Calculated properties

crystal, space group, system, functional, remark, result, experimental value
Ta5Ru, "Cmmm, no. 65", -, HISS+SOC, -, computed band gap 0.00 eV, -
WTi3O8, "Immm, no. 71", +2.4% equibiaxial strain in (001), PBEsol, -, magnetic moment per atom 0.10 μB per atom, -
Fe5Co2Ni, "R3m, no. 160", +2.4% equibiaxial strain in (0001), PET-OMat-S (machine-learned potential), -, strain energy Es 14.82 meV atom⁻¹; mean in-plane stress (negative in compression) 8.380 GPa, -
Ca3CoNb2O9, "P-3m1, no. 164", -, PBEsol, -, magnetic moment per atom 0.20 μB per atom, -
ZrTaCoNi3, Cm, Cm order with 42% unlike pairs, vdW-DF3-opt2, doubtful: it includes the strain energy of another functional's geometry, energy per atom referenced to the R3m atomic arrangement -1.834 meV atom⁻¹, -
TiBi2FeO6, R3, -, PBEsol, -, ΔHf -1.73 eV per atom, -
Sc2BiSb, P3m1, P3m1 order with 12% unlike pairs, MACE-MPA-0 (machine-learned potential), -, total energy with respect to the P3m1 configuration with 25% unlike-atom pairs -0.079 meV atom⁻¹, -
TlSe-type In0.5Ga0.5Se, -, relaxed from I4/mcm, PBEsol, -, computed band gap 0.00 eV, -
CsAgCdS2, "P2/c, no. 13", -, HSE06, -, computed minimum direct band gap 3.229 eV, "CsAgCdS2 (alloy, I4/mmm): band gap 2.42 eV (diffuse reflectance)"
Ga2Si2O7, "C2/m, no. 12", -, PBEsol, without LO-TO splitting, highest-frequency Γ mode without LO–TO splitting 1197 cm-1, -
PtCoO2 delafossite, -, "[1-100] axis strained by -3%, remaining dimensions unchanged", r2SCAN, -, mean nearest-neighbor separation 1.900 angstrom; shortest Co–X distance (X in the first shell) 1.870 angstrom; distance from Co to its farthest first-shell neighbor 1.883 angstrom, -
La2LuAg, I4/mmm, -, MACE-MPA-0 (machine-learned potential), -, bulk modulus B 33 GPa, -
Ti3Ni3GeSi2, "Imm2, no. 44", -, r2SCAN, doubtful, me* 0.91 m_0, -
CB4Cl6O, "R3m, no. 160", shear strain of +1.5% between the [11-20] and [0001] directions, HSE06+D3, -, computed minimum direct band gap 5.472 eV; strain energy Es 0.038 meV atom⁻¹; tangential stress 0.035 GPa, -
C6H8B2O4, "P-1, no. 2", +2.4% equibiaxial strain in (010), mTASK, -, computed band gap 4.46 eV, -
LaNiSn, "P6_3/mmc, no. 194", -, r2SCAN, doubtful: it relaxed to a cell whose proportions differ from the given one's by over 8%, average volume per atom 24.5 Å^3/atom, -